DFT results

| formula | symmetry | system | theory | remark | result | experimental value |
|---|---|---|---|---|---|---|
| BaCu2O2 | I41/amd | gap: HSE06, wavelength: 589, thickness: 500 | r2SCAN | - | calculated Kane energy of the transition across the least direct gap 0.00 eV | - |
| HfZrN2 | R-3m | - | r²SCAN+rVV10 | - | volume 11.8 Å³ per atom | - |
| Na5AuO3 | C2/m | - | r2SCAN | - | density 4.39 g/cm³; energy above competing phases 24 meV/atom; cohesive energy 3.15 eV/atom | - |
| CsHf2(AsO4)3 | R-3c | - | DD-r²SCANH with spin-orbit coupling | - | excess of the least direct gap over the band gap by DD-r2SCANH 0.00 eV | - |
| Cs2Li3GaO4 | Ibam | - | HSE06 | - | calculated least direct gap 5.51 eV | - |
| Al7W8MoO32 | Cm | - | r²SCAN+U | - | energy of formation -2.59 eV per atom | - |
| CoAl3O6 | R3 | ion: Al, by: vacancy, directions: 3 | a search for hops corrected in HSE06 (with a learned potential, which alone relaxed some or all structures) | here with no correction for the supercell's size | migration barrier for Al by vacancies in all three directions, by HSE06 2.52 eV | - |
| In7GaP8 | F-43m | - | HSE06 | - | calculated band gap 1.41 eV | - |
| HfMoSb4 | Cm | - | r²SCANh | - | calculated band gap 0.08 eV | - |
| ScPd7Si2 | I4/mmm | - | r2SCAN | - | net moment 0.00 μB per atom | - |
| C4N4Te | P212121 | - | r²SCAN+rVV10 | - | bulk modulus 13 GPa | - |
| Ba2TiO4 | I4/mmm | - | r²SCAN+rVV10 | - | volume 15.1 Å³ per atom | Ba2TiO4 (P21/c): volume = 17.61 Å³/atom (diffraction) |
| Pd5SnTe2 | I4/mmm | - | r2SCAN | - | bulk modulus 36 GPa | - |
| Cu16Fe8SbSi7Se32 | C2 | - | r2SCAN | the magnetic order is undecided | largest atomic moment 3.29 μB; magnetisation 0.01 T; lead of parallel spins over the best other order -21 meV per magnetic atom | - |
| CaAg8Mg15Ga8Te32 | I-4 | - | HSEsol | - | net moment 0.00 μB per atom | - |
| τ-MnAl(100) slab | - | - | r2SCAN | - | work function 4.10 eV | - |
| In7AlAs8 | F-43m | Cr on Al's site | r²SCAN+rVV10, against HSE06's band edges | - | defect's donor level, below the conduction-band bottom 0.55 eV; defect's deepest level, from the nearer band edge 0.14 eV | - |
| LaPdSn2(111) slab | Cmcm | - | r2SCAN | - | work function 3.77 eV | - |
| B2 ScAg | Pm-3m | - | r2SCAN | - | shear modulus 34 GPa; Young's modulus 91 GPa | - |
| zircon-type NdCrO4 | - | - | r2SCAN | - | energy of formation -2.81 eV per atom | - |
| Ti3N2 | R-3c | (11-26) surface | r²SCAN+rVV10 | - | surface energy 2.75 J/m² | - |
| MnAl2Si | P21/c | - | r²SCAN+rVV10 | - | energy of formation -0.16 eV per atom | - |
| MgNiGe2O6 | C2/c | (110) surface | r²SCAN+U | - | ionization potential 7.03 eV | - |
| EuBr3(010) slab | Cmcm | - | r²SCAN+rVV10 | - | work function 7.27 eV | - |